| Compound | Symmetry | System | Functional | Remark | Result | expt. |
|---|---|---|---|---|---|---|
| gallium tantalate (GaTaO4) | Cmmm | under uniaxial strain of +2% in the [100] direction | PET-MAD-S 1.6 (machine-learned potential) | - | average volume per atom 11 Å³/atom | - |
| Ga2Se2S | Cm | - | PBEsol+D3(BJ) | doubtful: it includes the strain energy of another functional's geometry | formation energy -0.6 eV atom⁻¹ | - |
| RbBiTe2 | R-3m | - | WC | - | average volume per atom 38 Å³/atom | - |
| MgTlInZnF6 | F-43m | - | PBEsol | - | E_mix (ref. MgTl2ZnF6 and MgIn2ZnF6, both Fm-3m) -0.157 meV per atom | - |
| V8Pd | I4/mmm | at 4.5 gigapascals | HISS | - | density of states within about 0.2 eV of the Fermi energy 0.676 states/eV per atom | - |
| Nb2FeMn | Fm-3m | - | PBEsol | - | average volume per atom 14 Å³/atom | - |
| ordered Sr0.5Ca0.5CuAs | P-3m1 | - | PBEsol | without LO-TO splitting | highest Γ-point phonon frequency 221 cm^-1 | - |
| GaAl5P5Sb | P3m1 | - | mBEEF | - | formation energy -0.6 eV atom⁻¹ | - |
| ordered In0.75Al0.25P0.25As0.75 | R3m | under uniaxial strain of -3% in the [1-100] direction | HSE06 | without LO-TO splitting | highest Γ-point phonon frequency 370 cm^-1 | - |
| LiBC | P-6m2 | - | PBEsol | - | lowest optical phonon frequency at Γ (imaginary shown as negative) 348.5 cm^-1 | - |
| SrErIr4 | F-43m | - | PBEsol | - | net magnetization 0.5 Bohr magnetons per atom | - |
| Li4ZnN2 | R-3m | - | PBEsol | - | formation energy -0.5 eV atom⁻¹ | - |
| Al4BNAs4 | R3m | in the unit cell of Al4BNP4 | LDA | - | density of states within about 0.2 eV of the Fermi energy 0.064 states/eV per atom | - |
| K2MoBr6 | R-3 | - | r2SCAN | doubtful: it includes the strain energy of another functional's geometry | formation energy -1.4 eV atom⁻¹ | - |
| Ru5Ge | P2/m | +2% uniaxial strain along [010] | HISS | - | density of states within about 0.2 eV of the Fermi energy 0.648 states/eV per atom; energy difference ΔE with respect to the unstrained lattice 4.266 meV per atom; applied uniaxial stress (σ > 0 for tension) 5.546 GPa | - |
| CoPt | P4/nmm | - | r2SCAN | - | average volume per atom 13 Å³/atom | CoPt (P4/mmm): volume 13.34 Å³/atom (diffraction) |
| ordered Ta0.5Nb0.5As2 | Cm | under uniaxial strain of +1.5% in the [001] direction | GAM | - | energy difference ΔE with respect to the unstrained lattice 2.398 meV per atom; applied uniaxial stress (σ > 0 for tension) 3.142 GPa | - |
| Na2SrSnBr6 | R3 | - | revM11 | - | calculated energy gap 8.6 eV | - |
| Mg3STe2 | P-3m1 | (10-10) biaxial strain, ε = -1% | LDA+SOC | doubtful: the gap is so narrow that the bands may be crossed or inverted | calculated direct band gap 0.918 eV | - |
| Ca3Ag2Ga | P4/mmm | - | rMS-RPBEl | - | density of states within about 0.2 eV of the Fermi energy 0.615 states/eV per atom | - |
| layered lithium cobalt oxide | - | under uniaxial strain of +1.2% in the [1-100] direction | SCAN+rVV10 | - | energy difference ΔE with respect to the unstrained lattice 1.201 meV per atom; applied uniaxial stress (σ > 0 for tension) 4.628 GPa | - |
| Cu2CdSiSeTe3 | Cm | under uniaxial strain of -3% in the [100] direction | HISS | without LO-TO splitting | highest Γ-point phonon frequency 409 cm^-1 | - |
| CdZnS2 | Pmc21 | - | PET-OMat-S (machine-learned potential) | - | mean κ_lat (T = 300 K) 10.51 W/m-K; orientation-averaged phonon thermal conductivity at 300 K for isotopically pure material 11.01 W/m-K | - |
| magnesium boron nitride (Mg3BN3) | P6_3/m | - | DSH | - | calculated direct band gap 4.271 eV | - |